Calculated properties

When GaWPt₂ (Fm-3m, No. 225) is calculated with WC, the mean atomic volume is 15.4 Å3/atom.

When Co₃Pd (R-3m, No. 166) (-2.25% biaxial strain parallel to (0001)) is calculated with PET-OMat-S (machine-learned potential), the mean atomic volume is 11.8 Å3/atom.

When ordered GaSb₀.₂₅As₀.₇₅ (P-43m, No. 215) is calculated with DFT (PBEsol), the mean atomic volume is 24.2 Å3/atom.

When SnTiSe₄ (P3m1, No. 156) is calculated with DFT-LDA, the mean atomic volume is 22.5 Å3/atom.

When NiCo₂FeB₂ (Cm, No. 8) is calculated with DFT (PBE), the mean atomic volume is 8.8 Å3/atom.

When TiZr₂HfO₈ (I-4, No. 82) is calculated with MACE-MPA-0+D3(BJ) (machine-learned potential), the mean atomic volume is 11.2 Å3/atom.

When ReSSe (P-6m2, No. 187) is calculated with PBE+D3(BJ), the mean atomic volume is 17.9 Å3/atom.

We ran MACE-MPA-0 (machine-learned potential) on Pt₇Cu (Fm-3m, No. 225) and found that its mean atomic volume is 15.2 Å3/atom. Experimentally, Pt7Cu (Fm-3m) has a volume of 14.77 Å³/atom (diffraction).

When 2H-aluminum nitride (-1.5% axial strain in the [11-20] direction) is calculated with DFT (PBE), the mean atomic volume is 10.5 Å3/atom. When unstrained AlN (P63mc) is measured, the volume is 10.43 Å³/atom (diffraction).

When HfSnSSe3 (P3m1) (at 4.5 GPa) is calculated with r2SCAN+rVV10, the mean atomic volume is 22.5 Å3/atom.

When ordered Cd₀.₂₅Zn₀.₇₅Te (Cm, No. 8) (-1.5% biaxial strain parallel to (001)) is calculated with DFT (PBEsol), the mean atomic volume is 29.0 Å3/atom.

When ordered Al₀.₅Sc₀.₅N (P4/mmm, No. 123) is calculated with rev-vdW-DF2, the mean atomic volume is 10.1 Å3/atom.